| crystal | space group | functional | result | experiment |
|---|---|---|---|---|
| ZrTaNb6 | Amm2 | r²SCAN | shear modulus 27.6 GPa; Young's modulus 78.3 GPa; Poisson ratio 0.42; density 9.28 g/cm³; hydrostatic bulk modulus 161 GPa; universal anisotropy index 1.4 | - |
| Hf₂ZnC | No. 166 | r²SCAN | unscreened plasma energy of free electrons 4.14 eV; least unscreened plasma energy over polarisations 3.26 eV; lowest plasmon 16.42 eV; plasmonic quality −ε1/ε2 at 633 nm 0.13; sunlight absorbed by an opaque piece 48 %; daylight through a 10 nm film 38 % | - |
| Cs₃YF₆ | No. 139 | r²SCAN | mean Bader basin volume (Cs) 39.4 Å³; mean Bader basin volume (Y) 12.3 Å³; mean Bader basin volume (F) 19.1 Å³ | - |
| SrGeO₃ (strontium metagermanate) | No. 19 | r²SCAN | shear modulus 29.7 GPa; Young's modulus 76.2 GPa; Poisson ratio 0.29; density 4.61 g/cm³; hydrostatic bulk modulus 58.4 GPa; universal anisotropy index 0.51 | SrGeO3 (Pm-3m): bulk modulus = 194 GPa (powder X-ray diffraction in a diamond anvil cell); SrGeO3 (triclinic, P-1): density = 4.47 g/cm³ (direct density measurement) |
| SrPdPtBi₂ | No. 11 | r2SCAN+rVV10 | calculated band gap with spin-orbit coupling 0.00 eV | - |
| Ca₃Zn₈Al | No. 160 | r²SCAN | wavelength (dip in reflectance) 720 nm; reflectance (dip in reflectance) 74 % | - |
| Pd₂InF₈ | No. 12 | r2SCAN+rVV10 | energy of formation -1.88 eV/atom | - |
| CuZnF₆ | No. 148 | HSE06 | calculated gap of one spin 3.50 eV | - |
| MoPt₂Ag | No. 123 | r²SCAN | plasma frequency 5.91 eV; rms Fermi velocity 6.05 ×10⁵ m/s; resistivity times mean free path 9.41 ×10⁻¹⁶ Ω m²; lowest plasma frequency 5.50 eV; highest plasma frequency 6.10 eV; resistivity times mean free path along best axis 8.93 ×10⁻¹⁶ Ω m² | - |
| Cs₂PtI₄ | No. 139 | r2SCAN+SOC | valence spin splitting 0.00 meV; valence spin splitting coefficient α 0.00 eV Å; conduction spin splitting 0.00 meV; conduction spin splitting coefficient α 0.00 eV Å | - |
| ScZrAu₆ | No. 25 | r²SCAN | resistivity times mean free path along worst axis 21.6 ×10⁻¹⁶ Ω m² | - |
| Zr₂FePdSb₂ | No. 122 | r²SCAN | nearest neighbours (Fe–Sb) 2.64 Å; nearest neighbours (Zr–Fe) 2.65 Å; nearest neighbours (Zr–Pd) 2.74 Å | - |
| Ta₂Fe₃Si | No. 194 | r²SCAN | mean Bader charge (Ta) 0.93 e; mean Bader charge (Fe) -0.38 e; mean Bader charge (Si) -0.71 e | - |
| Sc(TeO₃)Cl | No. 62 | r²SCAN | field gradient Vzz (Sc) -4.91 ×10²¹ V/m²; field gradient's asymmetry (Sc) 0.65; quadrupole coupling size (Sc) 26.1 MHz; highest NQR line (Sc) 5.35 MHz; field gradient Vzz (Te) -46.8 ×10²¹ V/m²; field gradient's asymmetry (Te) 0.32 | - |
| C₂H₃KN₈O₂ | No. 2 | r2SCAN+rVV10 | bulk over shear modulus 2.03; longitudinal sound speed 4.62 km/s; transverse sound speed 2.52 km/s; mean sound speed 2.81 km/s; Debye temperature 380 K; minimum lattice thermal conductivity 1.1 W/(m K) | - |
| LaNpO₂S | No. 156 | r²SCAN | mean electron mass 0.82 m_e | - |